MACE-MPA-0 (machine-learned potential) gives monoclinic barium metatantalate (BaTa$_{2}$O$_{6}$) (space group C2/m) a volume of 16 Å³ per atom. r²SCAN predicts that tetragonal TaPO$_{5}$ (space group P4/nmm) has a volume of 12 Å³ per atom. Experimentally, TaPO5 (P21/c) has a volume of 14.08 Å³/atom (diffraction). r2SCAN+D3(BJ) predicts that monoclinic Ge$_{2}$SSe$_{3}$ (space group Pm) has a volume of 22 Å³ per atom. r²SCAN predicts that monoclinic LaMg$_{2}$As$_{2}$ (space group C2/m) has a volume of 24 Å³ per atom. r²SCAN gives monoclinic Na$_{3}$In$_{3}$Se$_{2}$S$_{4}$ (space group C2/m) a volume of 22 Å³ per atom. MACE-MPA-0 (machine-learned potential) gives monoclinic Nb$_{5}$Co (space group P2/m) a volume of 17 Å³ per atom. BEEF-vdW gives InB4N4P (space group R3m) a volume of 9 Å³ per atom. DFT-LDA gives tetragonal SnPb$_{2}$CGe$_{2}$ (space group I$\bar{4}$m2) a volume of 26 Å³ per atom. r²SCAN predicts that Mg2PN3 (space group Cmc21) (+0.5% uniaxial strain along [001]) has a volume of 11 Å³ per atom. As measured, unstrained Mg2PN3 (Cmc21) has a volume of 10.87 Å³/atom (diffraction). PET-MAD-S 1.6 (machine-learned potential) predicts that rhombohedral boron subphosphide (B$_{6}$P) (space group R$\bar{3}$m) (under 10 GPa pressure) has a volume of 8 Å³ per atom. r2SCAN+rVV10 gives monoclinic Ni$_{2}$Ge$_{3}$O$_{8}$ (space group C2/m) a volume of 10 Å³ per atom. DFT-LDA gives tetragonal TiCoAl (space group I4mm) (-0.5% uniaxial strain parallel to [001]) a volume of 13 Å³ per atom. r2SCAN+rVV10 predicts that rhombohedral LaPtCuGa (space group R3m) has a volume of 20 Å³ per atom. GGA-PBEsol gives orthorhombic BaSrAg$_{4}$Ge$_{2}$Si$_{2}$ (space group Amm2) a volume of 21 Å³ per atom. HSE predicts that InGaAs2 (space group R3m) has a volume of 26 Å³ per atom. PET-OMAD-S+D3(BJ) (machine-learned potential) gives chalcopyrite AGSe (+2.4% uniaxial strain parallel to [110]) a volume of 24 Å³ per atom. Experiment gives unstrained AgGaSe2 (I-42d) a volume of 24.42 Å³/atom (diffraction).